Within r²SCAN+SOC, InAlP2 (indium aluminum phosphide) (space group P-4m2) is found to have an E_g (r2SCAN+SOC) of 1.86 eV. Experimentally, Al0.5In0.5P (alloy, F-43m) has a smallest direct gap of 2.69 eV (film, 5 K).

Within r²SCAN+SOC, potassium strontium vanadate (space group P212121) is found to have an E_g (r2SCAN+SOC) of 4.27 eV.

Within r²SCAN+SOC, Tl4CeTe4 (thallium cerium telluride) (space group C2/m) is found to have an E_g (r2SCAN+SOC) of 0.30 eV.

Within r²SCAN+SOC, MgGaAlTe2Se2 (space group P1) is found to have an E_g (r2SCAN+SOC) of 2.09 eV.

Ca6PbO8 (calcium lead oxide) (space group Fm-3m) was studied in r²SCAN+SOC, where its E_g (r2SCAN+SOC) equals 2.48 eV.

Within r²SCAN+SOC, YSiF7 (space group P21/c) is found to have an E_g (r2SCAN+SOC) of 8.65 eV.

NaZnCl3 (space group C2/c) was studied in r²SCAN+SOC, where its E_g (r2SCAN+SOC) equals 4.95 eV.

Within r²SCAN+SOC, Fr2K2OI2 (space group I4/mmm) is found to have an E_g (r2SCAN+SOC) of 1.65 eV.

cadmium telluride (space group P6422) was studied in r²SCAN+SOC, where its E_g (r2SCAN+SOC) equals 0.57 eV. Measurements on CdTe (F-43m) find a band gap of 1.49 eV (300 K).

Cs2TlIF2 (space group P4/mmm) was studied in r²SCAN+SOC, where its E_g (r2SCAN+SOC) equals 2.06 eV.

Within r²SCAN+SOC, Ba2BiI (barium bismuth iodide) (space group R-3m) is found to have an E_g (r2SCAN+SOC) of 0.67 eV.

BaYSe2F (space group P4/mmm) was studied in r²SCAN+SOC, where its E_g (r2SCAN+SOC) equals 1.96 eV.

Within r²SCAN+SOC, SrZrF6 (space group Fm-3m) is found to have an E_g (r2SCAN+SOC) of 7.76 eV.

Within r²SCAN+SOC, C8HN4O2Rb (space group P21/c) is found to have an E_g (r2SCAN+SOC) of 1.59 eV.

La4Ti5Te3O24 (space group P1) was studied in r²SCAN+SOC, where its E_g (r2SCAN+SOC) equals 2.33 eV.

TlNbB2O6 (space group Pna21) was studied in r²SCAN+SOC, where its E_g (r2SCAN+SOC) equals 3.80 eV.

alpha-BaZr(PO4)2 was studied in r²SCAN+SOC, where its E_g (r2SCAN+SOC) equals 4.97 eV.

strontium tantalum oxynitride (space group C2221) was studied in r²SCAN+SOC, where its E_g (r2SCAN+SOC) equals 1.34 eV. Measurements on SrTaO2N (I4/mcm) find a band gap of 2.1 eV.

Within r²SCAN+SOC, Rb2Ca(CO3)2 (space group R-3m) is found to have an E_g (r2SCAN+SOC) of 5.23 eV.

KCuP2O6 (space group C2/c) was studied in r²SCAN+SOC, where its E_g (r2SCAN+SOC) equals 3.16 eV.

Within r²SCAN+SOC, cesium lithium chromate (space group P21/c) is found to have an E_g (r2SCAN+SOC) of 3.35 eV.

Na4LiIO6 (space group C2/m) was studied in r²SCAN+SOC, where its E_g (r2SCAN+SOC) equals 2.97 eV.

Within r²SCAN+SOC, Mg3MoH6 (magnesium molybdenum hydride) (space group R-3) is found to have an E_g (r2SCAN+SOC) of 1.39 eV.

Within r²SCAN+SOC, C10H10Cl4N4Zn (space group C2/c) is found to have an E_g (r2SCAN+SOC) of 3.84 eV.

Within r²SCAN+SOC, Dion–Jacobson RbBiNb2O7 is found to have an E_g (r2SCAN+SOC) of 3.04 eV.

C4H6N6O5 (space group P21) was studied in r²SCAN+SOC, where its E_g (r2SCAN+SOC) equals 2.39 eV.

Within r²SCAN+SOC, Y2GeTe4 (space group C2/m) is found to have an E_g (r2SCAN+SOC) of 0.87 eV.

KB5O6(OH)4·2H2O (space group Aea2) was studied in r²SCAN+SOC, where its E_g (r2SCAN+SOC) equals 6.39 eV.

CsMg3ZnAs3 (space group Pmm2) was studied in r²SCAN+SOC, where its E_g (r2SCAN+SOC) equals 1.38 eV.

Within r²SCAN+SOC, Mg2ZnMoO6 (magnesium zinc molybdenum oxide) (space group R3) is found to have an E_g (r2SCAN+SOC) of 2.61 eV.

Within r²SCAN+SOC, Cu2ZnSiSe4 (space group I-4) is found to have an E_g (r2SCAN+SOC) of 1.09 eV. Measurements on Cu2ZnSiSe4 (wurtz-stannite, Pmn21) find a band gap of 2.2 eV (300 K, indirect).

MgCdS2 (space group C2/m) was studied in r²SCAN+SOC, where its E_g (r2SCAN+SOC) equals 2.51 eV.